formula  symmetry  system  experiment  functional  remark  result
Ca1 Ge1 O8 P2  C2/m  -  -  HSE06  -  calculated direct band gap 6.425 eV
ordered MgLaCuSi1.5Ge0.5  C2  -  -  PBEsol  -  bulk modulus B 86 GPa
ordered CdBeS1.5Se0.5  Amm2  -  -  PET-OMAD-S (machine-learned potential)  -  ΔH_f -0.7 eV/atom
L10 NiFe  P4/mmm  -  volume = 11.49 Å³/atom (diffraction)  SevenNet-l3i5 (machine-learned potential)  -  average volume per atom 11 A^3/atom
Cu1 Pt1 Ti1 W1  Pmmm  -  -  WC  -  density of states N(E) averaged over approximately E_F ± 0.2 eV 0.768 states/eV per atom; Fermi-surface average of v_F 4.100 10⁵ m/s
Al3NAs2  I-4m2  +4.5% biaxial strain in the (001) plane  -  r²SCAN  -  unit-cell parameter a 3.893 angstrom; length of lattice vector c 14.51 angstrom; crystallographic density D_x 3.697 g/cc; mean nearest-neighbour distance 2.251 angstrom; shortest center-to-vertex distance in the As coordination polyhedron 2.422 angstrom; maximum first-shell bond length around arsenic 2.429 angstrom
ordered Zn0.25Hg0.75Te  Amm2  -  -  PET-MAD-S 1.6 (machine-learned potential)  -  average volume per atom 34 A^3/atom
Pd1 Pt1 Ti2  P4/mmm  -  -  MACE-MPA-0 (machine-learned potential)  -  VRH shear modulus G 50.23 GPa; VRH-averaged elastic modulus E 137.5 GPa; c11 208.9 GPa; c12 146.4 GPa; c13 152.7 GPa; c33 268.9 GPa
Ir6SiGe  I-42m  -  -  PBEsol  -  polycrystalline P-wave velocity 5.107 km s⁻¹; isotropic aggregate V_S 2.592 km s⁻¹; Debye temperature (elastic) 360.1 K
ordered K0.5Rb0.5NaCdTe2  C222  -  -  r²SCAN  -  ΔH_f -1.0 eV/atom
Pd1 Sb3 Ta2  P-4m2  -  -  AM05  -  ΔH_f -0.2 eV/atom
Al2 Ga2 S7 Sr1  P-1  -  -  r²SCAN  doubtful  CBM effective mass 0.47 m_0
Cd1 Ge1 S4 Zn1  I-4  -  -  PET-OMat-S+D3(BJ) (machine-learned potential)  -  VRH shear modulus G 24.10 GPa; VRH-averaged elastic modulus E 60.92 GPa; c11 64.12 GPa; c12 35.48 GPa; c13 32.94 GPa; c33 57.10 GPa
ordered In0.2Ga0.8As  I-4m2  -  -  GFN1-xTB (tight binding)  -  c44 29.75 GPa; Poisson's ratio (Hill) 0.311; Vickers hardness H_V from an empirical formula 3.853 GPa; polycrystalline P-wave velocity 4.207 km s⁻¹; isotropic aggregate V_S 2.202 km s⁻¹; Debye temperature (elastic) 253.4 K
ordered Mg0.25Cd0.25Zn0.5S  I-42m  -  -  HSE06+BSE  -  BSE refractive index at 589 nm 2.478
K1 Rh1 Se2  R-3m  -  -  revTPSS  -  CBM effective mass 0.31 m_0
β-lithium nitride  -  -  Li3N (P6/mmm): band gap = 2.2 eV (300 K)  RS-DDH  -  calculated energy band gap 2.6 eV
LaCuPb  P63mc  on the lattice of LaAgPb  -  r²SCAN  -  calculated energy band gap 0.0 eV
Ni2 Ti1  Fd-3m  -  -  r2SCAN+rVV10  -  average volume per atom 12 A^3/atom
H1 K1 Sn1  Ama2  -  -  LDA  -  CBM effective mass 0.40 m_0
Cl4 Rb1 S1 Ta1  C2  -  -  LDA  -  ΔH_f -1.7 eV/atom
ordered Mg0.2Cd0.4Zn0.4O  Imm2  -  -  r²SCAN  -  directional harmonic mean hole mass ⟨1/m_h*⟩⁻¹ 0.578 m_0
Ag1 Bi2 In2 Ni1  F222  -  -  rev-vdW-DF2  -  average volume per atom 23 A^3/atom
BaSr2GaO  P4/mmm  -  -  SevenNet-0 (machine-learned potential)  -  c44 20.68 GPa; Poisson's ratio (Hill) 0.278; polycrystalline P-wave velocity 3.951 km s⁻¹; isotropic aggregate V_S 2.191 km s⁻¹; Debye temperature (elastic) 235.9 K
Fr1 Pd1 Se2  Cmcm  -  -  PBEsol  -  average volume per atom 40 A^3/atom
Co3 Si1  Fm-3m  -  -  HISS  -  average volume per atom 11 A^3/atom
ordered CdSnP0.5Sb1.5  C2  -  -  PET-OMat-S (machine-learned potential)  -  average volume per atom 34 A^3/atom
Al1 Au1 Cs2 H6  Cm  -  -  PET-OMat-S (machine-learned potential)  without LO-TO splitting  highest optical phonon frequency at Γ 2025 cm⁻¹
LiCuAl2SeTe3  P1  -  -  HSE06  -  calculated energy band gap 2.6 eV
Sr2CuAg3Te4  C222  -  -  PBEsol  -  ΔH_f -0.6 eV/atom
As1 Ca1 Cu1  P6_3/mmc  -  -  PBEsol  -  ΔH_f -0.8 eV/atom
Ag6BiSb  Pmm2  -  -  WC  -  density of states N(E) averaged over approximately E_F ± 0.4 eV 0.296 states/eV per atom